{"formula": "ordered CuMgAs0.25P0.75", "sg": "P-43m, No. 215", "xc": "r2SCAN", "volume [Å³ per atom]": 17}
{"formula": "YScO3", "sg": "P6_3/mmc, No. 194", "case": "+0.8% uniaxial strain along [1-100]", "xc": "PBEsol", "theoretical smallest direct gap [eV]": 3.162}
{"formula": "GeHfO3", "sg": "Pm-3m, No. 221", "xc": "PBEsol", "energy of formation [eV per atom]": -2.2}
{"formula": "ordered In0.2Ga0.4Al0.4As", "sg": "Cm, No. 8", "case": "-1% biaxial strain in the (001) plane", "xc": "PET-OMAD-S (machine-learned potential)", "volume [Å³ per atom]": 24}
{"formula": "ordered Ta0.5Nb0.5Bi", "sg": "Pc, No. 7", "xc": "PET-OMAD-S (machine-learned potential)", "volume [Å³ per atom]": 22}
{"formula": "Si3N4", "sg": "I-43d, No. 220", "case": "on the lattice of Ge3N4", "experimental value": "unstrained Si3N4 (amorphous): band gap 5.0 eV (298 K)", "xc": "PBE0@PBE", "theoretical band gap [eV]": 4.6}
{"formula": "Ba3ZrTi2O9", "sg": "P4mm, No. 99", "case": "at 20 GPa", "xc": "rigid-ion Morse (force field)", "volume [Å³ per atom]": 12}
{"formula": "SrFe2HfO6", "sg": "R3, No. 146", "xc": "mBJ", "remark": "doubtful", "hole mass (harmonic mean over directions) [m_e]": 3.041}
{"formula": "kesterite-type Cu2NiSnS4", "case": "-0.75% biaxial strain in the (001) plane", "xc": "PBEsol", "strain normal to the (001) plane [%]": 1.051}
{"formula": "Ta2NbPC2", "sg": "Pm, No. 6", "xc": "PBEsol", "density of states within about 0.2 eV of the Fermi level [states/eV per atom]": 0.580}
{"formula": "ordered Mg0.5Zn0.5SnO3", "sg": "R3, No. 146", "xc": "optB88-vdW+U", "remark": "doubtful", "hole mass (harmonic mean over directions) [m_e]": 2.580}
{"formula": "NiFe", "sg": "C2/m, No. 12", "experimental value": "Fe0.5Ni0.5 (alloy, Fm-3m): ordered moment 2.6 μB (for Fe, neutron diffraction and magnetometry)", "xc": "LDA", "density of states within about 0.2 eV of the Fermi level [states/eV per atom]": 0.897, "mean Fermi velocity [10⁵ m/s]": 2.946, "spin polarisation near the Fermi level [%]": -61.76, "largest spin moment on one atom [μB]": 2.625}
{"formula": "ordered InAs0.25Sb0.75", "sg": "Amm2, No. 38", "xc": "PET-OMAD-S (machine-learned potential)", "volume [Å³ per atom]": 33}
{"formula": "W3MoO12", "sg": "P4/mmm", "xc": "PBEsol", "volume [Å³ per atom]": 14}
{"formula": "TaVS2Se2", "case": "two-dimensional structure", "xc": "PBE", "work function [eV]": 5.1}
{"formula": "GaBP2", "sg": "P-4m2, No. 115", "xc": "PBEsol+D3(BJ)", "volume [Å³ per atom]": 15}
{"formula": "Ga3AlO6", "sg": "R3", "case": "+1.6% biaxial strain in the (0001) plane", "xc": "PET-OMAD-S (machine-learned potential)", "volume [Å³ per atom]": 10}
{"formula": "CuCl2", "case": "two-dimensional structure", "xc": "PBE", "remark": "doubtful", "net moment [μB per atom]": 0.3}
{"formula": "Li6NBr3", "sg": "Fm-3m, No. 225", "xc": "MS2", "remark": "doubtful: it includes the strain energy of another functional's geometry", "energy relative to the I4/m structure [meV/atom]": 32.81}
{"formula": "Pt2TlS3", "sg": "P-3m1", "case": "+0.75% biaxial strain in the (0001) plane", "xc": "HSE06@PBE", "theoretical smallest direct gap [eV]": 1.641}
{"formula": "HfPtS2Se2", "sg": "P2/m", "xc": "PET-OMAD-S (machine-learned potential)", "remark": "doubtful: it includes the strain energy of another functional's geometry", "energy of formation [eV per atom]": -0.8}
{"formula": "BiFeO3", "sg": "R3c, No. 161", "experimental value": "ordered moment 3.9 μB (for Fe, give or take 0.2, including the spin that spreads onto neighbouring oxygen, at 5 K, by inelastic neutron scattering, on a single crystal)", "xc": "PBEsol", "remark": "not the ground state", "density of states within about 0.2 eV of the Fermi level [states/eV per atom]": 0.604, "spin polarisation near the Fermi level [%]": -64.13, "largest spin moment on one atom [μB]": 2.791}
{"formula": "4H-SnS2", "experimental value": "band gap 2.22 eV (4-layer polytype, optical absorption)", "xc": "HSE06@PBE", "theoretical band gap [eV]": 1.9}
{"formula": "Ca2TiMoO6", "sg": "P4/mmm, No. 123", "xc": "PBE", "remark": "doubtful: it includes the strain energy of another functional's geometry", "energy of formation [eV per atom]": -2.7}